Simulation summary

Compound; Space group; System; Theory; Remark; Result; observed
BaCu2O2; I41/amd; -3% biaxial strain in the (110) plane; DFT-LDA; -; average volume per atom 15.2 Å³ per atom; unstrained BaCu2O2 (I41/amd): volume = 16.48 Å³/atom (diffraction)
ZnGaAlS4; I-4; +2.4% biaxial strain in the (001) plane, other dimensions held; DFT (r2SCAN); -; calculated bandgap 3.30 eV; -
CrPO4; Cmcm; at 15 GPa; revTPSS; -; magnetization M 0.50 Bohr magnetons per atom; -
Cu2 In1 Sn1; P-6m2; -; DFT-LDA; doubtful; energy measured from that of the P-3m1 ordering with an unlike-pair fraction of 50% -5.752 meV per atom; -
Al8P5As3; Amm2; Amm2 order with 54% unlike pairs; DFT (PBEsol); -; ΔE_f -0.52 eV/atom; -
Ba2 Cl2 O1 S1; C2; lattice fixed to that of Ca2SOCl2; rev-vdW-DF2; -; calculated bandgap 1.87 eV; -
B5AlN4P2; R3; -1% biaxial strain in the (0001) plane; DFT (PBEsol); -; "directional harmonic mean hole mass ⟨1/m_h*⟩⁻¹ 0.750 m0; E(ε) − E(0) 3.594 meV per atom; mean biaxial stress (tension positive) -6.651 GPa"; -
Ga1 Ir1 Ru1 Zn1; F-43m; -; DFT-LDA; -; ΔE_f -0.22 eV/atom; -